DFT (PBEsol) gives the monoclinic Zr₄N₅ (31-2) surface (C2/m) a work function φ of 2.82 eV.
r²SCAN+U gives monoclinic BiMnO₃ (bismuth manganite) (Cc) an enthalpy of formation of -1.68 eV atom⁻¹.
a fit to the RPA's screening (on r²SCAN's bands) gives orthorhombic BaSrSi (Pnma) a screening parameter μ of 1.12 Å⁻¹.
r²SCAN+U predicts that Ca2AlVO6 (P21/c) has an enthalpy of formation of -3.11 eV atom⁻¹.
r²SCAN+rVV10 gives BiAuTe (C2/c) an enthalpy of formation of -0.12 eV atom⁻¹.
DFT (r2SCAN) gives trigonal Ti₄BCS₂ (P-3m1) an enthalpy of formation of -1.33 eV atom⁻¹.
DFT (r2SCAN) gives orthorhombic KCr₃S₃ (Fmmm) a minimum ħω_p over polarizations of 0.65 eV, a middle principal plasma frequency normalised by the highest of 1, a solar absorptivity of a planar surface of 70 %, a daylight transmittance at a film thickness of 200 nm of 2 %, a plasmonic figure of merit −ε′/ε″ at 555 nm of 0.00 and an optical reflectance for 555 nm light of 20 %.
DFT (r2SCAN) predicts that the (010) facet of monoclinic SiO₂ (silica) (Pm) has a surface energy γ of 2.03 J/m^2. When SiO2 (phase not stated) is measured, the mean surface energy is 0.287 J/m² (surface free energy in vacuo).
rev-vdW-DF2 predicts that rhombohedral Nb₃B₂C₂ (R-3m) has a ρ_calc of 7.44 g/cm^3, an energy relative to competing phases of -5 meV/atom and a D(EF) of 0.30 per eV per atom.
DFT (r2SCAN) predicts that Chevrel-phase HgMo₆S₈ has a volume of 18.7 Å³/atom.
DFT (r2SCAN) predicts that triclinic VS₃ (P1) has a net magnetic moment μ of 0.00 μB/atom.
AMSET without the carriers' screening of phonons (r²SCAN's bands fitted to HSE06's, with spin-orbit coupling) gives zincblende beryllium telluride (temperature: 900, bands: hse06, carriers: electrons, doping: 19) a Seebeck coefficient calculated with AMSET at 900 K and an electron concentration of 10¹⁹ cm⁻³ of -440 μV K⁻¹, an AMSET power factor at 900 K and optimal electron doping of 40.6 μW/(cm K²), a peak n-type thermoelectric power factor S²σ at 900 K along the most favorable axis, from AMSET of 40.6 μW/(cm K²), a best-to-worst-axis S²σ ratio at 900 K from AMSET, at the electron concentration that maximizes the best-axis S²σ of 1.0 and a maximum figure of merit zT under electron doping at 900 K using an assumed lattice thermal conductivity of 1.62.
DFT (r2SCAN) gives BiCdSiS4 (P4/nnc) an incompressibility of 24 GPa.
DFT (r2SCAN) gives reidite (zirconium silicate) (I4₁/a) a volume of 9.8 Å³/atom. When it is measured, the volume is 10.09 Å³/atom (diffraction).
hybrid DFT (HSE06) predicts that monoclinic Si₇P₈ (C2/m) has a calculated band gap of 0.84 eV.
r²SCAN+rVV10 predicts that hexagonal Ti₃Ru₃AsP₂ (P-62c) has a ρ_calc of 7.73 g/cm^3, a cohesive energy Ec of 6.01 eV atom⁻¹ and a D(EF) of 0.838 per eV per atom.
DD-RSH-CAM gives monoclinic Be₅Al₆O₁₄ (P2₁) a calculated difference between the lowest direct and fundamental band gaps (E_dir − Eg) in DD-RSH-CAM of 0.03 eV.
Boltzmann equation in the hybrid HSE06 predicts that rhombohedral K₆NaCaSc(CN₂)₆ (R3m) (temperature: 300) has a HSE06 lattice thermal conductivity κ_lat at 300 K, averaged over x, y and z of 0.89 W/m-K, a lattice thermal conductivity along the least conductive direction at 300 K (BTE, HSE06) of 0.67 W/m-K, a max-to-min anisotropy ratio of the phonon thermal conductivity at 300 K from HSE06 BTE calculations of 1.48, a mean relative phonon linewidth at 300 K (BTE, HSE06) of 7.92 % and a coherence (tunnelling) conductivity normalised to total κL at 300 K (HSE06 + BTE) of 58.41 %.
DFT (r2SCAN) gives Cr2C (Pnnm) a volume-normalized absorption cross-section of a small spherical particle in water, averaged over λ = 400–700 nm of 12.2 μm² per μm³.
DFT (r2SCAN) predicts that orthorhombic Cs₃AuSi₄ (Pmmn) (temperature: 300) has a c-axis lattice thermal conductivity at 300 K from the Boltzmann transport equation with r2SCAN of 0.68 W/m-K.
hybrid DFT (HSE06) gives orthorhombic In₄S₃ (Pnnm) a net magnetic moment μ of 0.00 μB/atom.
DFT (r2SCAN) gives LuBr3 (R-3c) a ρ_calc of 5.40 g/cm^3, an energy relative to competing phases of 58 meV/atom and a cohesive energy Ec of 4.10 eV atom⁻¹. When LuBr3 (R-3) is measured, the density is 5.17 g/cm³ (given as specific gravity).
DFT (r2SCAN) gives the rhombohedral Bi₃S₄ (0001) surface (R-3m) a surface energy γ of 0.04 J/m^2.
hybrid DFT (HSE06) predicts that triclinic As₂O₂Se (P1) has a calculated smallest direct band-gap energy Eg,dir of 3.03 eV.
HSE06+D3 gives carbon dioxide-III (Cmce) a wavenumber of the most intense Raman band calculated with HSE06 of 96 cm-1, a dS/dΩ of the strongest Raman line with ω > 50 cm⁻¹ (HSE06) of 155.5 10⁻⁹ per cm and steradian, a HSE06-calculated total Raman efficiency S_tot for shifts above 50 cm⁻¹ without LO lines of 298.6 10⁻⁹ per cm and steradian, an area of the dominant Raman line normalised to that of the whole spectrum, from the HSE06 hybrid functional of 52 % and a highest Γ-point phonon frequency without LO–TO splitting (HSE06) of 2426 cm-1. In the lab, CO2 (alpha-CO2 (cubic), Pa-3) shows a highest zone-centre phonon of 2344 cm⁻¹ (film, 65 K, infrared transmission spectroscopy).
hybrid DFT (HSE06) gives orthorhombic Pb₁₅TiO₁₇ (Pmm2) a calculated band-gap energy (incl. SOC) of 1.88 eV.
AMSET without the carriers' screening of phonons (r²SCAN's bands fitted to HSE06's, with spin-orbit coupling) predicts that monoclinic ordered Sn₀.₅Ge₀.₅Te (P2₁/m) has a μe (AMSET, 300 K) of 310 cm²/Vs, an AMSET power factor at 300 K and optimal electron doping of 19.3 μW/(cm K²), a Seebeck coefficient calculated with AMSET at 300 K and an electron concentration of 10¹⁹ cm⁻³ of -218 μV K⁻¹, a maximum figure of merit zT under electron doping at 300 K using an assumed lattice thermal conductivity of 0.44, a μe (AMSET, 300 K, second-best axis) of 55 cm²/Vs and an intrinsic electron–polar-phonon scattering rate at 300 K of 24.7 per ps.
strained cells' levels (r²SCAN, without spin-orbit coupling) gives Te2Se (P2/c) (temperature: 300, bands: hse06, carriers: holes, doping: 19) a deformation potential E_def of the valence band of 1.0 eV.
DFT (r2SCAN) gives trigonal Sr₅V₃O₁₃ (P-3) a ρ_calc of 4.16 g/cm^3, an energy relative to competing phases of -4 meV/atom and a cohesive energy Ec of 5.91 eV atom⁻¹.
hybrid DFT (HSE06) gives hexagonal In₂Ga₃O₆N (P6₃mc) a calculated band gap of 2.43 eV.
r²SCAN, for the best-conducting or the mean polarisation gives trigonal Cu₁₅Zn₈GeS₂₄ (P3m1) (wavelength: 555, thickness: 200) an energy of the lowest-lying plasmon mode for the most conducting or the mean polarization of 1.94 eV.
hybrid DFT (HSE06) gives Ga2Se3 (C2/m) a net magnetic moment μ of 0.00 μB/atom.